Calculations on CsRbKSb (F-43m) with DFT (PBEsol) yield a calculated E_g^dir of 1.061 eV.
Calculations on Y2In2AlN5 (R-3m) with DD-PBE0 yield a calculated E_g^dir of 2.512 eV.
Calculations on defect zinc blende Si3P4 ((110) plane strained biaxially by -1.5%) with hybrid DFT (HSE06) yield a calculated E_g^dir of 0.917 eV.
With HISS, we obtain for In3VO4 (Imm2) a calculated E_g^dir of 1.763 eV and a hole eff. mass (directional harmonic avg.) of 0.323 m_e.
With rSCAN, we obtain for Pb2SnMgSe4 (Pm) a calculated E_g^dir of 1.567 eV.
Calculations on AgBiF4 (I41/amd) ((001) plane strained biaxially by +2.4%) with CAM-B3LYP yield a calculated E_g^dir of 8.260 eV, a strain-induced change in total energy of 6.330 meV atom⁻¹ and an average in-plane stress (tensile positive) of 2.697 GPa.
Calculations on MgZnSe2 (P-4m2) (at 1 GPa) with SCAN+rVV10 yield a calculated E_g^dir of 2.458 eV.
With r2SCAN0, we obtain for Ta2WO8 (Cm) (lattice fixed to that of V2WO8) a calculated E_g^dir of 4.580 eV.
With HISS, we obtain for cadmium cyanamide (I-42d) ((100) plane strained biaxially by +0.75%) a calculated E_g^dir of 4.813 eV, a strain-induced change in total energy of 0.422 meV atom⁻¹ and an average in-plane stress (tensile positive) of 0.554 GPa.
Calculations on Ca3Cd2Cu2As4 (P-3m1) ((11-20) plane strained biaxially by -2.25%) with hybrid DFT (HSE06) yield a calculated E_g^dir of 0.993 eV, a strain-induced change in total energy of 8.759 meV atom⁻¹ and an average in-plane stress (tensile positive) of -2.956 GPa.
Calculations on InHCl (I4/mmm) (under 4 GPa pressure) with r2SCAN-L yield a calculated E_g^dir of 2.729 eV.
With DD-r2SCANH, we obtain for open-framework silicon (Si24) (Cmcm) ((010) plane strained biaxially by +0.5%) a calculated E_g^dir of 1.167 eV. Measurements on unstrained Si (Cmcm) find a smallest direct gap of 1.39 eV (powder, optical absorption edge).
Calculations on In2GaAl2As5 (I-4m2) with GW (G0W0@HSE06) yield a calculated E_g^dir of 1.635 eV.
With mTASK, we obtain for GeSH2 (Cm) a calculated E_g^dir of 3.941 eV.
Calculations on LiNbO3-type ZnTiO3 (R3c) (-3% uniaxial strain along [0001]) with TPSSh yield a calculated E_g^dir of 4.010 eV. When unstrained ZnTiO3 (R-3) is measured, the band gap is 3.1 eV.
With DFT (PBEsol), we obtain for chalcopyrite zinc silicon phosphide a calculated E_g^dir of 1.166 eV. In the lab, it shows a smallest direct gap of 2.96 eV (298 K).